Crystal & Space group & System & Functional & Calculated band gap [eV] & experiment \\
\hline
TiW3 & Immm & - & r2SCAN & 0.00 & - \\
tetragonal HfNbO4 & I-4m2 & at 12 GPa & HSE03 & 0.00 & - \\
trigonal Zr3S5Te & P3m1 & +1.5% uniaxial strain along [11-20] & r2SCAN+SOC & 0.00 & - \\
orthorhombic Ba2PbF6 & Immm & +1.6% biaxial strain in the (010) plane & HSE06 & 6.26 & - \\
orthorhombic Ba3BrCl5 & Amm2 & - & HSE06 & 5.71 & - \\
monoclinic HfVSe4 & P2/m & - & HSE06+D3(BJ) & 0.00 & - \\
tetragonal CaPt3B & P4mm & - & optPBE-vdW & 0.00 & - \\
zinc-blende boron arsenide & - & +2% biaxial strain in the (110) plane & HSE06 & 1.71 & unstrained BAs (cubic (zinc blende), F-43m): band gap 1.82 eV (single crystal, 300 K, UV-visible absorption) \\
cubic ZrNbAl4 & F-43m & +0.5% biaxial strain in the (001) plane & r2SCAN & 0.00 & - \\
monoclinic NaLiAu2F8 & C2/m & +1.2% biaxial strain in the (001) plane & PBE0 & 5.34 & - \\
CuAu-ordered copper aluminum diselenide & - & - & PBEsol & 0.67 & CuAlSe2 (chalcopyrite, I-42d): band gap 2.67 eV \\
tetragonal B5N4P & I-4 & - & HSE06 & 4.28 & - \\
monoclinic As4Se5 & P21/m & - & HISS+SOC & 1.87 & - \\
tetragonal Al6As5Sb & P-4m2 & at 3 GPa & PBEsol & 0.92 & - \\
monoclinic ordered Ge0.5Sn0.5S & C2/m & - & PBEsol & 0.00 & - \\
tetragonal ordered Sn0.125Ge0.25Si0.625 & P-42m & +2% uniaxial strain along [001] & HSE06 & 0.76 & - \\